Computed values

As measured, unstrained SnO2 (rutile (cassiterite), P42/mnm) has a highest zone-centre phonon of 773 cm⁻¹ (Raman). Within rigid-ion Morse (force field), fluorite-type SnO2 [Fm-3m] (on the lattice of ZrO2) (remark: without LO-TO splitting) is found to have an ω_max(Γ) of 649 cm^-1.